DFT-r2SCAN run on wurtzite aluminium phosphide finished: lattice constant a = 3.866 Å, lattice constant c = 6.353 Å, density = 2.340 g/cm³, mean distance to the nearest neighbour = 2.370 Å, shortest distance from Al to another atom = 2.370 Å; vs experiment: AlP (cubic, F-43m): density 2.4 g/cm³ (300 K)
DFT-PBEsol run on lutetium scandium tantalum oxide LuSc5Ta2O14 (C2, No. 5), +2.4% biaxial strain in the (001) plane finished: lattice constant a = 10.25 Å, lattice constant b = 7.310 Å, lattice constant c = 7.037 Å, density = 6.209 g/cm³, mean distance to the nearest neighbour = 2.027 Å, shortest distance from O to its first shell of neighbours = 1.907 Å
DFT-PBE run on tungsten molybdenum oxide WMoO6 (Pmm2, No. 25) finished: lattice constant a = 3.791 Å, lattice constant b = 7.534 Å, lattice constant c = 4.040 Å, density = 5.407 g/cm³, mean distance to the nearest neighbour = 1.824 Å, shortest distance from Mo to its first shell of neighbours = 1.717 Å
DFT-PBEsol run on zirconium tantalum titanium silicide ZrTaTi2Si4 (Pmmm, No. 47), -3.6% biaxial strain in the (100) plane finished: lattice constant a = 3.797 Å, lattice constant b = 4.274 Å, lattice constant c = 7.313 Å, density = 6.720 g/cm³, mean distance to the nearest neighbour = 2.622 Å, shortest distance from Zr to its first shell of neighbours = 2.662 Å
DFT-PBE run on rhombohedral nickel carbide finished: lattice constant a = 4.598 Å, lattice constant c = 12.99 Å, density = 7.879 g/cm³, mean distance to the nearest neighbour = 1.884 Å; vs experiment: a = 4.553, c = 12.92 Å; Ni3C (trigonal, R-3c): density 7.957 g/cm³
DFT-PBEsol run on lithium carbide LiC (Immm, No. 71), +3% biaxial strain in the (001) plane finished: lattice constant a = 3.695 Å, lattice constant b = 4.976 Å, lattice constant c = 5.285 Å, density = 1.295 g/cm³, mean distance to the nearest neighbour = 1.754 Å, shortest distance from Li to its first shell of neighbours = 2.246 Å; vs experiment: LiC (Immm): a = 3.656, b = 4.834, c = 5.442 Å (single crystal, powder X-ray diffraction, on the paper's own axes); unstrained LiC (orthorhombic, Immm): density 1.3 g/cm³
rVV10 run on ZnO (P4/mmm), +1.2% biaxial strain in the (001) plane finished: lattice constant a = 2.894 Å, lattice constant c = 3.521 Å, density = 4.580 g/cm³, mean distance to the nearest neighbour = 2.047 Å, shortest distance from Zn to its first shell of neighbours = 2.047 Å, longest distance from Zn to its first shell of neighbours = 2.047 Å; vs experiment: unstrained ZnO (zincite, P63mc): density 5.67 g/cm³
DFT-r2SCAN run on intermetallic TaW (Cmmm, No. 65), -4.5% uniaxial strain along [010] finished: lattice constant a = 3.276 Å, lattice constant b = 4.407 Å, lattice constant c = 4.620 Å, density = 18.16 g/cm³, mean distance to the nearest neighbour = 2.746 Å, shortest distance from W to its first shell of neighbours = 2.746 Å